{"compound": "orthorhombic AuMo", "space_group": "Pmmn", "method": "PBEsol", "formation energy [eV per atom]": 0.18}
{"compound": "rhombohedral In5N2P2As", "space_group": "R3m", "method": "TM", "density of states within about 0.2 eV of the Fermi level [states/eV per atom]": 0.083}
{"compound": "TiTaSi", "space_group": "P4/nmm", "method": "HSE06", "density of states within about 0.4 eV of the Fermi level [states/eV per atom]": 0.387}
{"compound": "Pt3RhCu2Al6", "space_group": "I4mm", "method": "r2SCAN+D3(BJ)", "volume [Å³ per atom]": 13.5}
{"compound": "orthorhombic AgY2Si", "space_group": "Amm2", "method": "HSE06", "remark": "without LO-TO splitting", "highest zone-center phonon [cm⁻¹]": 257}
{"compound": "cubic TiSe", "space_group": "Pm-3m", "method": "r2SCAN", "density of states within about 0.4 eV of the Fermi level [states/eV per atom]": 0.538}
{"compound": "BaAgBiTe3", "space_group": "P21/m", "method": "r2SCAN", "mean distance from the Te site to its first shell of neighbours [Å]": 3.269}
{"compound": "orthorhombic Pt2Ta", "space_group": "Cmcm", "method": "optPBE-vdW", "volume [Å³ per atom]": 16.6, "lab value": "volume 15.90 Å³/atom (diffraction)"}